Computed values

PET-MAD (a learned potential that was trained on r²SCAN), at its own relaxed structure and not DFT's run on ZnSeO3 (space group Pbca, #61) finished: formation energy = -1.21 eV per atom [experimental value: ZnSeO3 (phase not stated): formation enthalpy = -155.9 kcal/mol (298 K)]
AM05 run on rocksalt KI finished: isotropic shear modulus = 5.51 GPa, isotropic Young's modulus = 14.0 GPa, isotropic Poisson's ratio = 0.266, elastic constant C11 = 22.6 GPa, elastic constant C12 = 3.6 GPa, elastic constant C13 = 3.6 GPa [experimental value: shear modulus = 6 GPa, Young's modulus = 15.34 GPa (NaCl structure, polycrystal, 298 K, Voigt-Reuss-Hill average of single-crystal constants, from single-crystal elastic constants), Poisson's ratio = 0.3, C11 = 27 GPa (single crystal, 298 K), C12 = 4.3 GPa (adiabatic)]
RPBE run on Fe3Si (space group Fm-3m) finished: bulk modulus = 202 GPa
HSE06+D3 run on rhombohedral V2O3 finished: formation energy = -2.72 eV per atom [experimental value: formation enthalpy = -1218.8 kJ/mol (hexagonal, 298 K)]
DFT (LDA) run on NaSi3BO8 (space group P-1, #2) finished: volume = 11.0 Å³ per atom [experimental value: volume = 11.33 Å³/atom (diffraction)]
DFT-PBE run on ReCl3 (space group R-3m, #166) (remark: it relaxed far from the starting structure) finished: volume = 32.0 Å³ per atom [experimental value: volume = 26.13 Å³/atom (diffraction)]
DD-RSH-CAM with spin-orbit coupling run on demicheleite-(Br) (BiSBr), after r2SCAN+rVV10 structural relaxation finished: calculated band gap = 2.34 eV [experimental value: optical gap = 1.96 eV (optical absorption)]
HSE06+D3 run on wurtzite CuH finished: elastic constant C33 = 181 GPa, elastic constant C44 = 43.9 GPa, elastic constant C66 = 39.9 GPa
SCAN run on hexagonal TaB2 finished: volume = 9.0 Å³ per atom [experimental value: volume = 8.90 Å³/atom (diffraction)]
DFT (r2SCAN) run on tetragonal Pb3O4 finished: calculated band gap = 1.52 eV [experimental value: band gap = 2.25 eV (red lead)]
r²SCANh run on double perovskite NbGdBa2O6 (space group I4/m, #87) finished: calculated least direct gap = 4.38 eV
MACE-MPA-0 (a learned potential that was trained on PBE), at its own relaxed structure and not DFT's run on L12 Pt3Lu (space group Pm-3m, #221) finished: volume = 17.1 Å³ per atom [experimental value: volume = 16.33 Å³/atom (diffraction)]
DFT (r2SCAN) run on B4C (space group Cm, #8) finished: isotropic shear modulus = 212 GPa, isotropic Young's modulus = 495 GPa, isotropic Poisson's ratio = 0.165 [experimental value: B4C (B4C type, R-3m): shear modulus = 184 GPa, Poisson's ratio = 0.207; B4C (rhombohedral, R-3m): Young's modulus = 448 GPa]
vdW-DF-cx run on tetragonal CuKF3 (space group I4/mcm, #140) (remark: without LO-TO splitting) finished: highest zone-center phonon frequency = 433 cm⁻¹
r²SCAN0 run on osbornite (TiN) (remark: perhaps far from converged in the k-mesh) finished: isotropic shear modulus = 217 GPa, isotropic Young's modulus = 532 GPa, isotropic Poisson's ratio = 0.226, elastic constant C11 = 677 GPa, elastic constant C12 = 147 GPa, elastic constant C13 = 147 GPa [experimental value: shear modulus = 210 GPa (polycrystal, 298 K), Young's modulus = 350 GPa, Poisson's ratio = 0.19 (cubic), C11 = 625 GPa (cubic), C12 = 165 GPa (cubic)]
PET-OMATPES (a learned potential that was trained on r²SCAN), at its own relaxed structure and not DFT's run on CrB-type ScSi (space group Cmcm, #63) finished: volume = 18.1 Å³ per atom